Simulation summary

With r²SCANh, we obtain for EuSe2 (europium diselenide) (I4/mcm, No. 140) a formation energy of -1.59 eV per atom.
As measured, Mn3O4 (I41/amd) has a formation enthalpy of -1387 kJ/mol (298 K). Calculations on Mn3O4 (I41/amd) with r2SCAN meta-GGA yield a formation energy of -2.08 eV per atom.
Experiment gives CaSe (Fm-3m) a formation enthalpy of -368.2 kJ/mol, or -1.908 eV/atom (single crystal, 298 K). With r²SCAN+D3, we obtain for rock salt calcium selenide a formation energy of -2.37 eV per atom.
With BLYP, we obtain for Sc2Cu2Sr3O5S2 (I4/mmm, No. 139) a formation energy of -2.51 eV per atom.
As measured, Pt2Er (Fd-3m) has a formation enthalpy of -323.3 kJ/mol (powder, direct synthesis calorimetry). With MS2, we obtain for Pt2Er (Fd-3m, No. 227) a formation energy of -1.12 eV per atom.
With r²SCAN+D4, we obtain for calcite-type VBO3 (R-3c) a formation energy of -2.68 eV per atom.
In experiments on Ir2Gd (Fd-3m), the formation enthalpy is -210 kJ/mol, or -0.71 eV/atom (powder, direct synthesis calorimetry). With r²SCANh, we obtain for Ir2Gd (Fd-3m, No. 227) a formation energy of -0.84 eV per atom.
As measured, CsCl (Pm-3m) has a formation enthalpy of -442.9 kJ/mol (compiled standard enthalpy). With r²SCANh, we obtain for alpha-cesium chloride (Pm-3m, No. 221) a formation energy of -2.26 eV per atom.
Experimentally, LuH2 (Fm-3m) has a formation enthalpy of -208 kJ/mol. Calculations on fluorite-type LuH2 (Fm-3m) with LAK yield a formation energy of -0.71 eV per atom.
Experimentally, CuN3 (I41/a) has a formation enthalpy of 66.7 kcal/mol (298 K, azide). Calculations on CuN3 (copper(I) azide) (I41/a, No. 88) with rev-vdW-DF2 yield a formation energy of 0.54 eV per atom.
In the lab, MnCo2Ge (Fm-3m) shows a formation enthalpy of -126.4 kJ/mol (powder, 298 K, high-temperature direct synthesis calorimetry). Calculations on full-Heusler MnCo2Ge with optB88-vdW yield a formation energy of -0.21 eV per atom.
Measurements on NiP2 (C2/c) find a formation enthalpy of -129.3 kJ/mol, or -0.4467 eV/atom (298 K, relative to white phosphorus). With PBE+D3, we obtain for monoclinic nickel diphosphide (C2/c, No. 15) (remark: D3 may have made this false) a formation energy of -0.44 eV per atom.
As measured, AgGaSe2 (I-42d) has a formation enthalpy of -239.4 kJ/mol (298 K, EMF). With revPBE+D3, we obtain for chalcopyrite silver gallium selenide a formation energy of -0.36 eV per atom.
With MS2, we obtain for HfAu3 (Pmmn) a formation energy of -0.52 eV per atom.
With HSEsol, we obtain for Zn2MoO7Te (P21, No. 4) a formation energy of -1.60 eV per atom.
Calculations on Cs2Ag2TiS4 (P42/mcm) with r²SCAN-L yield a formation energy of -1.16 eV per atom.